ordered Al$_2$Te$_{0.5}$Se$_{0.5}$P (Fmm2) (external pressure of 1.5 GPa) was studied in DFT-PBEsol, where its cell length a equals 6.192 Å, its lattice constant b equals 9.414 Å, its unit-cell parameter c equals 10.96 Å, its ρ equals 3.914 g/cc, its average nearest-neighbour interatomic distance equals 2.461 Å and its shortest Al nearest-neighbour distance equals 2.360 Å.

the tin lead germanide Sn$_4$PbGe$_3$ (Pm) was studied in DFT-PBEsol, where its cell length a equals 6.313 Å, its lattice constant b equals 4.395 Å, its unit-cell parameter c equals 8.879 Å, its ρ equals 6.066 g/cc, its average nearest-neighbour interatomic distance equals 2.620 Å and its angle β between the conventional lattice vectors a and c equals 90.09 °.

the europium cadmium zinc phosphide EuCdZnP$_2$ (P3m1) (biaxially strained by -3% in the (11$\bar{2}$0) plane) was studied in DFT-PBEsol, where its cell length a equals 4.090 Å, its unit-cell parameter c equals 6.646 Å, its ρ equals 6.586 g/cc, its average nearest-neighbour interatomic distance equals 2.554 Å, its shortest Zn nearest-neighbour distance equals 2.446 Å and its largest Zn–ligand distance in the first coordination shell equals 2.636 Å.

Measurements on Pt (Fm-3m) find a = 3.92 Å (fcc) and a density of 21.45 g/cm³ (native platinum). Pt (Fm-3m) was studied in DFT-PBE, where its cell length a equals 3.968 Å, its ρ equals 20.75 g/cc, its average nearest-neighbour interatomic distance equals 2.805 Å, its shortest Pt nearest-neighbour distance equals 2.805 Å and its largest Pt–ligand distance in the first coordination shell equals 2.805 Å.

Within PBE+D3(BJ), ordered MoS$_{1.25}$Se$_{0.75}$ (Pm) (biaxially strained by -1.6% in the (001) plane) is found to have a cell length a of 5.439 Å, a lattice constant b of 3.145 Å, a unit-cell parameter c of 12.48 Å, a ρ of 6.075 g/cc, an average nearest-neighbour interatomic distance of 2.420 Å and a shortest S nearest-neighbour distance of 2.384 Å.

In the lab, TiSe (P63/mmc) shows a = 3.559, c = 6.22 Å (NiAs type). Within DFT-PBEsol, the titanium selenide TiSe (P6$_3$/mmc) is found to have a cell length a of 3.358 Å, a unit-cell parameter c of 6.754 Å, a ρ of 6.388 g/cc, an average nearest-neighbour interatomic distance of 2.571 Å, a shortest Ti nearest-neighbour distance of 2.571 Å and a largest Ti–ligand distance in the first coordination shell of 2.571 Å.

Measurements on SiC (4-layer polytype, P63mc) find a density of 3.18 g/cm³ (ceramic, sintered, mixed 4H/6H, powder with 0.38 wt% O). SiC (Pmm2) was studied in rev-vdW-DF2, where its cell length a equals 2.935 Å, its lattice constant b equals 6.537 Å, its unit-cell parameter c equals 5.662 Å, its ρ equals 2.451 g/cc, its average nearest-neighbour interatomic distance equals 1.725 Å and its shortest Si–X distance (X any atom) equals 1.769 Å.

In the lab, NaS (P63/mmc) shows a = 4.494, c = 10.228 Å (X-ray rotation and powder photographs) and a density of 2.05 g/cm³ (β, Li2O2 type). Within DFT-PBEsol, beta-NaS is found to have a cell length a of 4.456 Å, a unit-cell parameter c of 10.04 Å, a ρ of 2.118 g/cc, an average nearest-neighbour interatomic distance of 2.512 Å, a shortest Na nearest-neighbour distance of 2.790 Å and a largest Na–ligand distance in the first coordination shell of 2.944 Å.